DFT-PBE run on body-centered cubic sodium finished: average volume per atom = 37.3 Å³ per atom [observed: volume = 37.98 Å³/atom (78 K, diffraction)]
SevenNet-l3i5 (machine-learned potential) run on Ru2Ni (P63/mmc, no. 194) finished: average volume per atom = 13.4 Å³ per atom
DFT-r2SCAN run on TaNb2CN2 (Cm, no. 8) finished: average volume per atom = 11.2 Å³ per atom
PET-MAD-S 1.6 (machine-learned potential) run on CdSe (P63mc) finished: average volume per atom = 28.8 Å³ per atom